{"formula": "gas-phase dissociative electron attachment e⁻ + Ir(Me-amd)(CO)2 → Ir(CO)2 + Me-amd⁻", "case": "Me-amd: N,N'-dimethylacetamidinato", "xc": "r²SCAN-D4//ωB97X-D3(BJ)", "remark": "not checked against measurements", "thermodynamic threshold (T = 0 K) [eV]": 2.78}
{"formula": "P at the coincidence interface of Ru(0001) with N-terminated TiN(111)", "case": "one solute atom per 1.01 nm², matched at 16:13 surface cells, rotated by 13.9°, TiN strained by 0.3% and 0.3%", "xc": "r2SCAN meta-GGA", "remark": "not checked against measurements; an idealized interface, with no sites tried inside the TiN", "E_seg^FS, solute from a bulk substitutional site in Ru to the TiN fracture surface (negative = binding) [eV]": -1.96}
{"formula": "CH2OH/Ni(111) adsorption system", "xc": "RPBE//rev-vdW-DF2", "remark": "the same calculation in rev-vdW-DF2 missed its lab check", "energy of formation from CH4(g), H2O(g) and H2(g) [eV]": 2.09}
{"formula": "a-GaZnO (Ga:Zn = 5:1)", "case": "O atom (bonded to 3 Ga; 3.07 Å from the defect) at an O vacancy holding one H (charge -1; as H on metal; the missing O was bonded to 2 Ga and 2 Zn; nearest metals Ga at 1.4 Å, Ga at 1.7 Å, Ga at 2.1 Å, Ga at 3.0 Å and Ga at 3.6 Å)", "xc": "r2SCAN meta-GGA", "remark": "such values missed their lab check; a learned potential made the glass; metals trap two of the electrons, and in HSE06 such forms are almost never as stable as charge +1", "electric quadrupole coupling constant C_Q of the O-17 nucleus [MHz]": -5.81, "η (EFG)": 0.88}
{"formula": "the reaction SiH2N(C(CH3)(NCH3))(CH3)* → SiHN(C(CH3)(NCH3))(CH3)* + H* on Co(0001)", "xc": "RPBE//rev-vdW-DF2", "remark": "not checked against measurements", "reaction energy for separately adsorbed reactants and products [eV]": -0.13}
{"formula": "SiH3Cl* → SiH3* + Cl* on Si/Ti-terminated Ti5Si3(0001)", "xc": "harmonic transition-state theory on rev-vdW-DF2", "remark": "this method missed its lab check on barriers; the program warned about an electronic state; an earlier saddle may be higher; it probably has a faster way to split; no saddle, and the path may rise further", "log10 of the forward rate constant in s⁻¹ at 200 °C": 12.6, "log10 of the forward rate constant in s⁻¹ at 300 °C": 12.6, "log10 of the forward rate constant in s⁻¹ at 400 °C": 12.7, "log10 of the backward rate constant in site⁻¹ s⁻¹ at 300 °C and unit coverages": -0.4, "log10 of the reaction probability per gas-surface collision at 300 °C": 0.0}
{"formula": "Si* + MoBr4* → SiBr* + MoBr3* on Si-terminated Mo3Si(110)", "xc": "RPBE//rev-vdW-DF2", "remark": "the saddle has no imaginary mode on a rigid slab; the barrier may be too low, as DFT didn't follow the whole path", "energy barrier measured from the isolated adsorbed reactants [eV]": 0.42}
{"formula": "zinc-blende InAs", "sg": "No. 216", "case": "Ti atom occupying an In lattice site, q = +1", "xc": "DFT (PBEsol)", "remark": "the host's gap nearly or wholly closes in this functional", "Ti self-force constant (same in all directions) [eV/Å²]": 10.9}
{"formula": "polar orthorhombic (Pca21) ZrO2 with Pb on 9.38% of the cation sites and compensating vacancies on 4.69% of the O sites", "case": "stress-free, one quasi-random Zr29Pb3O61 cell, uniform polarization reversal with oxygen crossing the cation planes, through Pbcm", "xc": "r2SCAN meta-GGA", "remark": "not checked against measurements", "ferroelectric switching barrier [meV per formula unit]": 114.9, "energy of the switched state referenced to the as-built state, dopants staying on the same sites [meV per formula unit]": 1.1, "switched charge density along c divided by two (Ps) [μC/cm²]": 63.6}
{"formula": "tetragonal rutile SnO2", "case": "Rh atom occupying a Sn lattice site", "xc": "r2SCAN meta-GGA", "Bader charge of the Rh atom in charge state +1 [e]": 1.90, "Bader charge of the Rh atom in charge state 0 [e]": 1.73, "Bader charge of the Rh atom in charge state -1 [e]": 1.47}
{"formula": "single Ru atom on unsupported 1H-phase WSe2 monolayer with one W atom removed", "case": "adsorbed from above", "xc": "r²SCAN+rVV10", "remark": "this method missed its lab check", "Δz from the sheet mid-plane (positive upward) [Å]": 2.51}
{"formula": "the gas-phase ion-pair formation e⁻ + SiPhCl2 → SiPhCl⁺ + Cl⁻ + e⁻", "xc": "PBE0-D3(BJ)//ωB97X-D3(BJ)", "remark": "not checked against measurements", "thermodynamic threshold (T = 0 K) [eV]": 7.91}
{"formula": "TaP", "sg": "I41md", "case": "free-standing 1.09 nm thick (112) film, 10 atomic layers, unlike faces with the top one Ta-terminated", "xc": "RPBE on rescaled r²SCAN geometries", "remark": "this method missed its lab check on elements' work functions", "(Φ_top + Φ_bottom)/2 [eV]": 3.98}
{"formula": "SrAl2Si2", "sg": "P-3m1", "case": "r2SCAN structure", "xc": "LAK + Boltzmann transport with a constant mean free path", "remark": "the same calculation in r2SCAN missed its lab check; its Fermi surface is small, so slight doping could change this greatly; the mean Hall coefficient's sign depends on the scattering that is assumed; so anisotropic that a polycrystal's value can lie far from the mean", "295 K ordinary Hall coeff. (low field, B along a, − for electrons, + for holes) [×10⁻¹⁰ m³/C]": -44.0, "low-field ordinary RH (295 K, H ∥ c) [×10⁻¹⁰ m³/C]": -6.96, "ordinary Hall effect (OHE) coefficient averaged over orientations at 295 K (weak field, negative for electrons) [×10⁻¹⁰ m³/C]": -31.7}
{"formula": "α-quartz SiO2(0001) with 9.7 geminal silanols per nm², after replacing 9.7 OH per nm² by F", "case": "1.44 nm² cell", "xc": "r²SCAN+rVV10", "shift of the vacuum level from the unmodified surface, relative to the potential deep in the slab [eV]": 0.94}
{"formula": "protolytic elimination of HCl from MoO2Cl2 + HI to form MoO2ClI in the gas phase", "xc": "transition-state theory with Eckart tunneling on CCSD(T)//ωB97X-D3(BJ)", "remark": "the same calculation in ωB97M-V missed its lab check on rates; its basis overbinds saddles with such heavy atoms, so the barrier is probably too low", "log10 of the high-pressure-limit rate constant (cm³ molecule⁻¹ s⁻¹) at 100 °C": -20.9, "log10 of the high-pressure-limit rate constant (cm³ molecule⁻¹ s⁻¹) at 200 °C": -19.3, "log10 of the high-pressure-limit rate constant (cm³ molecule⁻¹ s⁻¹) at 300 °C": -18.2, "log10 of the high-pressure-limit rate constant (cm³ molecule⁻¹ s⁻¹) at 400 °C": -17.4}
{"formula": "tetragonal (P42/nmc) HfO2 with Lu on 3.12% of the cation sites and Nb on 3.12% of the cation sites", "case": "stress-free, one quasi-random Hf30LuNbO64 cell", "xc": "r²SCAN+rVV10", "remark": "this method missed its lab check", "⟨ε^S⟩, static relative permittivity": 73.5, "minimum principal value of the static relative permittivity tensor at fixed strain": 17.5, "middle eigenvalue of the static dielectric tensor at fixed strain": 97.3, "maximum principal value of the clamped static dielectric tensor (constant strain)": 105.7}
{"formula": "Mo3Ir", "sg": "Pm-3n", "xc": "r2SCAN meta-GGA", "remark": "not checked against measurements; the lattice has imaginary phonons at 295 K in one or more functionals", "SF, summed over both spins [Å⁻²]": 34.1, "Fermi velocity averaged over the Fermi surface [×10⁵ m/s]": 3.69, "density of states at the Fermi level [states/(eV atom)]": 1.09}
{"formula": "InP (space group F-43m) doped with 7.3×10²⁰ cm⁻³ Te occupying 3.7% of the P sublattice", "case": "periodically repeated neutral impurity, at the pure host's r2SCAN+rVV10 lattice constants, SOC not included", "xc": "HSE06 on r²SCAN geometries", "remark": "not checked against measurements; the sampled k-points may miss some valleys", "Fermi level relative to the conduction band minimum of the undoped host at the same electron concentration with a jellium background [eV]": 1.020}
{"formula": "the gas-phase ion-pair formation e⁻ + PtOF2 → PtOF⁺ + F⁻ + e⁻", "xc": "r²SCAN-D4//ωB97X-D3(BJ)", "remark": "not checked against measurements", "thermodynamic threshold (T = 0 K) [eV]": 10.46}
{"formula": "Si-I", "case": "complex of a monovacancy and the Li interstitial, charge +1, spin 1, about Cs symmetry, nucleus: Si with 3 Si at 2.32 to 2.36 Å and 1 Li at 2.54 Å, 4.26 Å from the atom with the most spin", "xc": "r²SCAN on HSE06 geometries", "remark": "the isotropic part lacks core polarization", "²⁹Si Fermi contact term [MHz]": -59.9, "²⁹Si dipolar hyperfine coupling T (A∥ = a_iso + 2T) [MHz]": -20.5}
{"formula": "conversion of surface-bound cyclo[C(CHCH)CCHCHCHCH] to cyclo[C(CCH)CCHCHCHCH] by O adatoms, with OH* as co-product, on Ru(10-15)", "xc": "harmonic transition-state theory on rev-vdW-DF2", "remark": "this method missed its lab check on barriers", "log10 of the forward rate coefficient in s⁻¹ per surface site at 200 °C, for unit coverages of the reactants": -0.2, "log10 of the forward rate coefficient in s⁻¹ per surface site at 300 °C, for unit coverages of the reactants": 2.2, "log10 of the forward rate coefficient in s⁻¹ per surface site at 400 °C, for unit coverages of the reactants": 3.8, "log10 of the backward rate constant in site⁻¹ s⁻¹ at 300 °C and unit coverages": 1.7}
{"formula": "CoAl", "sg": "No. 221", "xc": "RPBE on rescaled r²SCAN geometries", "remark": "run without spin, though r2SCAN would give the crystal moments", "formation enthalpy [eV/atom]": -0.58, "measured": "formation enthalpy = -108 kJ/mol (give or take 0.03, by calorimetry, though another measurement gave -0.694 eV)"}
{"formula": "amorphous In-Ga-Zn-O (In:Ga:Zn = 3:1:2)", "case": "Zn atom (bonded to 5 O at 1.94 to 2.29 Å), undefected host, quenched structure no. 7", "xc": "LAK on r²SCAN geometries", "remark": "such values missed their lab check; a learned potential made the glass", "QCC C_Q for Zn-67 [MHz]": 15.8}
{"formula": "Si dangling bond with back-bonds to two Si and one O near the interface between SiO2 and Si0.75Ge0.25(001) pseudomorphic to Si", "case": "0.7 Å into the Si0.75Ge0.25 from interface 2, total charge 0, reaction: Si• + H2O → Si-OH + H", "xc": "r2SCAN meta-GGA", "remark": "one path at one site in one model; the released atom ends up bonded, not free; only H's modes are counted, with one too many at the saddle; not checked against measurements", "ZPE correction to the forward barrier (H) [eV]": 0.004, "ZPE(TS) − ZPE(initial state), D isotope [eV]": 0.003, "ZPE correction to the reverse activation energy (H) [eV]": 0.088, "ΔE_ZPE,rev (D) [eV]": 0.062, "zero-point vibrational energy (ZPVE) correction to the energy of reaction, with H [eV]": -0.084, "reaction ZPE change, products minus reactants, with D [eV]": -0.059}
{"formula": "rutile GeO2", "sg": "P42/mnm", "case": "Ti on Ge's site, net spin 0 μB at charge 0 and 1 μB at charge -1", "xc": "DD-r²SCAN", "acceptor ionization energy (0/-) [eV]": 4.00, "(0/-) charge transition level below the CBM [eV]": 1.00}
{"formula": "NH on the Sc/Si-terminated ScSi(010) surface (c < a < b setting)", "xc": "rev-vdW-DF2", "remark": "the program warned about an electronic state", "d_min(N–Si), adsorbate N to surface Si [Å]": 1.86, "d_min(N–Sc), adsorbate N to surface Sc [Å]": 2.16, "intramolecular N–H bond length of the adsorbed species [Å]": 1.03}
{"formula": "amorphous InGaZnO4 generated with a cooling rate of 3 K/ps", "case": "O atom (bonded to 1 In, 1 Ga and 2 Zn at 1.84 to 2.20 Å), undefected host, quenched structure no. 8", "xc": "r2SCAN meta-GGA", "remark": "such values missed their lab check; a learned potential made the glass", "electric quadrupole coupling constant C_Q of the O-17 nucleus [MHz]": 3.79, "η (EFG)": 0.79}
{"formula": "diamond-cubic Ge", "case": "Mg substitutional", "xc": "r2SCAN meta-GGA", "shortest Mg–Ge separation, defect charge 0 [Å]": 2.50, "Mg displacement from the ideal lattice site, charge state 0 [Å]": 0.23, "shortest Mg–Ge separation, defect charge -1 [Å]": 2.49, "Mg displacement from the ideal lattice site, charge state -1 [Å]": 0.19}
{"formula": "glassy SiO_x at x = 1.75 (Si40O70 structural model)", "case": "one H2O molecule, at rest in the lowest-energy site of one cell, centered 2.84 Å from the nearest atom of the pristine glass, shortest contact H–O 2.13 Å", "xc": "r²SCAN+rVV10", "remark": "the glass is a bond-switching model", "7th highest harmonic vibrational wavenumber of the guest in the rigid glass [cm^-1]": 180, "8th highest harmonic vibrational wavenumber of the guest in the rigid glass [cm^-1]": 140, "9th highest harmonic vibrational wavenumber of the guest in the rigid glass [cm^-1]": 110}
{"formula": "reaction SiH2Br* → SiHBr* + H* on Si-terminated ZrSi2(021) (axes c < a < b)", "xc": "optB88-vdW//rev-vdW-DF2", "remark": "the same calculation in rev-vdW-DF2 missed its lab check", "activation energy (Ea) relative to the adsorbed reactant state [eV]": 0.62}
{"formula": "c-BAs", "case": "Ti atom occupying a B lattice site, charge 0, spin moment 1 μB, Ti off-site after relaxation, vacancy–interstitial-like geometry", "xc": "HSE06 (partly with r²SCAN force constants) + T-matrix and Boltzmann transport", "remark": "the same calculation in r2SCAN missed its lab check; leaves out scattering by the defect's spin or reorientation; rough, as it's largely extrapolated to long waves; rough, as its electronic state depends on the k-points", "κph (T = 300 K, n_def = 1 × 10²¹ cm⁻³) [W/(m·K)]": 30.3}